Computed values

P substituting for N (site 3 of 4) in Ga5ScN6 in R3 (1 in 12) was studied in PBE0, where its calculated largest energy gap near the Fermi level equals 3.513 eV and its calculated HOMO-LUMO energy gap ΔE$_{HL}$ equals 3.513 eV. Cl substituting for O (site 3 of 4) in K6Si2O7 in P21/c (1 in 14) was studied in PBE+D3, where its calculated largest energy gap near the Fermi level equals 3.153 eV and its calculated HOMO-LUMO energy gap ΔE$_{HL}$ equals 0.000 eV. Within PBE, cerium incorporated on the tin sublattice (CeSn) in SnGeSiN$_4$ in P2$_1$/m, no. 11 (1 in 4) is found to have a calculated largest energy gap near the Fermi level of 1.072 eV and a calculated HOMO-LUMO energy gap ΔE$_{HL}$ of 1.072 eV. ordered Cd$_{0.25}$Zn$_{0.75}$Te in P3m1, no. 156 was studied in r2SCAN, where its calculated largest energy gap near the Fermi level equals 1.523 eV and its calculated HOMO-LUMO energy gap ΔE$_{HL}$ equals 1.523 eV. Within HSE06, GeO2 in Pa-3 is found to have a calculated largest energy gap near the Fermi level of 2.428 eV and a calculated HOMO-LUMO energy gap ΔE$_{HL}$ of 2.428 eV. Measurements on GeO2 (rutile, P42/mnm) find a band gap of 4.68 eV (10 K, optical absorption). Gold incorporated on the zinc sublattice (AuZn) in Mg$_2$ZnO$_3$ (magnesium zinc oxide) in P$\bar{3}$m1, no. 164 (1 in 4) was studied in PBEsol+D3(BJ) (remark: doubtful), where its calculated largest energy gap near the Fermi level equals 0.245 eV. Within r2SCAN+D3(BJ), a neutral interstitial hydrogen atom (H$_\text{i}$) in GaAlO$_3$ (gallium aluminum oxide) in R32, no. 155 (40-atom cell) is found to have a calculated largest energy gap near the Fermi level of 4.894 eV and a calculated HOMO-LUMO energy gap ΔE$_{HL}$ of 0.000 eV. In experiments on GaAlO3 (alloy, R-3c), the band gap is 6.45 eV (film, XPS energy-loss onset). Within HSE06@PBE, nitrogen incorporated on the oxygen sublattice (NO) (site 1 of 6) in ordered In$_{0.5}$Ga$_{1.5}$O$_3$ in Cm, no. 8 (16.7% N) is found to have a calculated largest energy gap near the Fermi level of 2.355 eV, a calculated HOMO-LUMO energy gap ΔE$_{HL}$ of 2.355 eV, a M$_{tot}$ per cell of 1 μ_B and a largest on-site spin moment of 0.295 μ_B. Experiment gives In0.5Ga1.5O3 (alloy) a band gap of 4.55 eV (PLD film). Within HSE06+D3(BJ), phosphorus incorporated on the sulfur sublattice (PS) (site 3 of 8) in ordered Cd$_{0.125}$Zn$_{0.875}$S in P3m1, no. 156 (12.5% P) (remark: doubtful) is found to have a calculated largest energy gap near the Fermi level of 1.770 eV, a M$_{tot}$ per cell of 0.000 μ_B and a largest on-site spin moment of 0.000 μ_B. Tellurium incorporated on the phosphorus sublattice (TeP) (next to 1 Al and 3 Ga) in Ga$_2$AlP$_3$ (gallium aluminum phosphide) in Cm, no. 8 (1 in 15) was studied in r2SCAN, where its calculated largest energy gap near the Fermi level equals 1.841 eV and its calculated HOMO-LUMO energy gap ΔE$_{HL}$ equals 0.000 eV. Within HSEsol, antimony incorporated on the arsenic sublattice (SbAs) (site 7 of 8) in ordered In$_{0.25}$Ga$_{0.75}$As in P3m1, no. 156 (1 in 24) is found to have a calculated largest energy gap near the Fermi level of 0.582 eV and a calculated HOMO-LUMO energy gap ΔE$_{HL}$ of 0.582 eV. Measurements on In0.25Ga0.75As (alloy, F-43m) find a band gap of 1.18 eV (film, strained on GaAs, optical measurement). Within PBE, Ga5AlN6 in R3 is found to have a calculated largest energy gap near the Fermi level of 2.087 eV and a calculated HOMO-LUMO energy gap ΔE$_{HL}$ of 2.087 eV. Sn$_2$GeSiO$_8$ in I$\bar{4}$, no. 82 was studied in PBE0@PBE, where its calculated largest energy gap near the Fermi level equals 4.127 eV and its calculated HOMO-LUMO energy gap ΔE$_{HL}$ equals 4.127 eV. inverse perovskite LiBaF$_3$ was studied in mBJ, where its calculated largest energy gap near the Fermi level equals 8.197 eV and its calculated HOMO-LUMO energy gap ΔE$_{HL}$ equals 8.197 eV. Experimentally, LiBaF3 (Pm-3m) has a band gap of 9.8 eV. ordered Sn$_{0.2}$Si$_{0.8}$C in Cm, no. 8 was studied in PW91, where its calculated largest energy gap near the Fermi level equals 1.093 eV and its calculated HOMO-LUMO energy gap ΔE$_{HL}$ equals 1.093 eV. β-Si$_3$N$_4$ in P6$_3$/m, no. 176 was studied in PBE+D3, where its calculated largest energy gap near the Fermi level equals 4.149 eV and its calculated HOMO-LUMO energy gap ΔE$_{HL}$ equals 4.149 eV. Measurements on Si3N4 (amorphous) find a band gap of 5.0 eV (approximate value). A neutral oxygen vacancy (VO) (site 3 of 3) in Al$_2$O$_3$ (aluminum oxide) in R3m, no. 160 (35-atom cell) was studied in r2SCAN, where its calculated largest energy gap near the Fermi level equals 3.958 eV and its calculated HOMO-LUMO energy gap ΔE$_{HL}$ equals 3.958 eV. Experimentally, undoped Al2O3 (phase not stated) has a band gap of 8.8 eV (approximate). A neutral niobium vacancy (VNb) in rhombohedral KNbO$_3$ in R3m, no. 160 (35-atom cell) was studied in r2SCAN, where its calculated largest energy gap near the Fermi level equals 1.876 eV and its calculated HOMO-LUMO energy gap ΔE$_{HL}$ equals 0.000 eV. GeSi2N4 in Cc was studied in LDA, where its calculated largest energy gap near the Fermi level equals 3.085 eV and its calculated HOMO-LUMO energy gap ΔE$_{HL}$ equals 3.085 eV. Within HSE06@PBE, nitrogen incorporated on the oxygen sublattice (NO) (site 1 of 3) in Ta$_2$O$_5$ (tantalum oxide) in P2/m, no. 10 (1 in 20) (remark: doubtful) is found to have a calculated largest energy gap near the Fermi level of 2.037 eV. When undoped Ta2O5 (phase not stated) is measured, the band gap is 4.2 eV (300 K). Antimony incorporated on the magnesium sublattice (SbMg) in geikielite (MgTiO$_3$) in R$\bar{3}$, no. 148 (1 in 8) was studied in HSEsol, where its calculated largest energy gap near the Fermi level equals 2.522 eV, its calculated HOMO-LUMO energy gap ΔE$_{HL}$ equals 0.000 eV, its M$_{tot}$ per cell equals 1 μ_B and its largest on-site spin moment equals 0.126 μ_B. Experiment gives undoped MgTiO3 (R-3) a band gap of 3.7 eV (298 K). A neutral Te vacancy (site 1 of 2) in Zn4SSeTe2 in P3m1 (32-atom cell) was studied in HSE06@PBE, where its calculated largest energy gap near the Fermi level equals 1.377 eV and its calculated HOMO-LUMO energy gap ΔE$_{HL}$ equals 1.377 eV. Within SCAN, ordered Ge$_{0.75}$Si$_{0.25}$ in P6$_3$mc, no. 186 is found to have a calculated largest energy gap near the Fermi level of 0.215 eV and a calculated HOMO-LUMO energy gap ΔE$_{HL}$ of 0.215 eV. Within HSE06@PBE, Hf3ZrO8 in I-42m is found to have a calculated largest energy gap near the Fermi level of 6.381 eV and a calculated HOMO-LUMO energy gap ΔE$_{HL}$ of 6.381 eV. Within LDA, a neutral sodium vacancy (VNa) in Na$_2$Sb$_4$O$_{11}$ in R$\bar{3}$c, no. 167 (34-atom cell) is found to have a calculated largest energy gap near the Fermi level of 0.736 eV and a calculated HOMO-LUMO energy gap ΔE$_{HL}$ of 0.000 eV. Within rSCAN, a neutral nitrogen self-interstitial (N$_\text{i}$) in chalcopyrite MgSiN$_2$ (32-atom cell) is found to have a calculated largest energy gap near the Fermi level of 1.305 eV and a calculated HOMO-LUMO energy gap ΔE$_{HL}$ of 1.305 eV. When undoped MgSiN2 (Pna21) is measured, the band gap is 5.6 eV (X-ray emission and absorption). A neutral indium vacancy (VIn) (next to 1 As and 3 P) in In$_3$P$_2$As in P3m1, no. 156 (24-atom cell) was studied in PBE, where its calculated largest energy gap near the Fermi level equals 0.370 eV and its calculated HOMO-LUMO energy gap ΔE$_{HL}$ equals 0.000 eV. Within PBE, a Sc atom occupying a Ti lattice site in ordered Hf0.5Ti0.5CoSb in No. 160 (25% Sc substitution) is found to have a calculated largest energy gap near the Fermi level of 1.069 eV and a calculated HOMO-LUMO energy gap ΔE$_{HL}$ of 0.000 eV. Within PBE0, ReNCl$_4$ in I4, no. 79 (remark: doubtful) is found to have a calculated largest energy gap near the Fermi level of 2.492 eV. Phosphorus incorporated on the silicon sublattice (PSi) in 2H-SiC (6.25% P) was studied in LDA, where its calculated largest energy gap near the Fermi level equals 2.164 eV and its calculated HOMO-LUMO energy gap ΔE$_{HL}$ equals 0.000 eV. Experimentally, undoped SiC (P63mc) has a band gap of 3.33 eV (optical). Within r2SCAN, chlorine incorporated on the sulfur sublattice (ClS) (next to 3 Cd and 1 Zn) in MgCd$_2$ZnS$_4$ (magnesium cadmium zinc sulfide) in Pm, no. 6 (12.5% Cl) is found to have a calculated largest energy gap near the Fermi level of 1.889 eV and a calculated HOMO-LUMO energy gap ΔE$_{HL}$ of 0.000 eV. Within HSE06@PBE, SnHf$_2$SiO$_8$ in Immm, no. 71 is found to have a calculated largest energy gap near the Fermi level of 3.946 eV and a calculated HOMO-LUMO energy gap ΔE$_{HL}$ of 3.946 eV.